* GaAl5Sb6 in Pmm2, no. 25: PET-MAD-S 1.6 (machine-learned potential) atomic volume 29.5 Å³/atom
* CrPt3Se8 in P2/m, no. 10: PET-OMat-S (machine-learned potential) (remark: doubtful: it includes the strain energy of another functional's geometry) formation energy from the elements -0.39 eV/atom
* InP (indium monophosphide), (110) facet, t_film = 6.2 Å: DFT (PBEsol) CBM depth below vacuum 4.67 eV [observed: electron affinity = 4.4 eV ((110) face, derived from the photoelectric threshold)]
* TaWS4 in Cm, sheet, 2 layers: rev-vdW-DF2 density of electronic states g(E) within roughly 0.2 eV on either side of the Fermi level 0.421 states/eV per atom
* Ga3Al3P5As in P3m1, no. 156, neutral P vacancy (V_{P}) (site 3 of 5), calculated in a cell of 36 atoms: WC (remark: doubtful: the moment doesn't fit the electron count, so bands are partly filled on this k-mesh) calculated widest DOS gap near the Fermi level EF 0.610 eV, calculated E_LUMO − E_HOMO 0.000 eV
* Al2O3 (aluminium oxide) in R-3, no. 148, Zn dopant on an Al site (Zn_{Al}) (site 1 of 3), site fraction 1/16: DFT (PBE) total spin magnetic moment of the cell 1 Bohr magnetons, maximum atom-resolved spin moment 0.123 Bohr magnetons
* brookite TiO2 in Pbca, (010) surface, 13.9 Å film: DFT (PBE) calculated lowest direct bandgap 2.284 eV [observed: bulk TiO2 (brookite, Pbca): band gap = 3.2 eV (approximate)]
* FeB-type TiSi in Pnma: rev-vdW-DF2 density of electronic states g(E) within roughly 0.2 eV on either side of the Fermi level 0.289 states/eV per atom
* ZnCdIn4O8 in F-43m, no. 216: DFT (r2SCAN) atomic volume 13.4 Å³/atom
* Mg2ZnO3 in Immm: HSE06@PBE calculated VBM–CBM gap 4.49 eV
* CdI2-type hafnium(IV) sulfide, isolated sheet, 3 layers thick: DFT (PBE) CBM depth below vacuum 5.30 eV
* BaZnAsF in P4/nmm, (100) surface, 8.4 Å film: DFT (PBEsol) CBM depth below vacuum 2.65 eV
* M'-type yttrium orthotantalate (010) surface, t_film = 11.1 Å: DFT (PBE) mean nearest-neighbour distance 1.967 Å, slab thickness between the outermost nuclei 10.12 Å, shortest nearest-neighbor distance 1.849 Å
* HfAl in P-6m2, no. 187: DFT (PBEsol) density of electronic states g(E) within roughly 0.4 eV on either side of the Fermi level 0.935 states/eV per atom
* SiC (carborundum) in P6_3/mmc, no. 194, (10-10) facet, t_film = 10.0 Å: PBE+D3(BJ) vacuum work function 6.00 eV [observed: SiC (hexagonal, P63mc): work function = 4.4 eV (300 K)]
* Nb2AsP (010) surface in Imm2, no. 44, t_film = 5.1 Å: SevenNet-0 (machine-learned potential) specific surface energy 1.88 J/m^2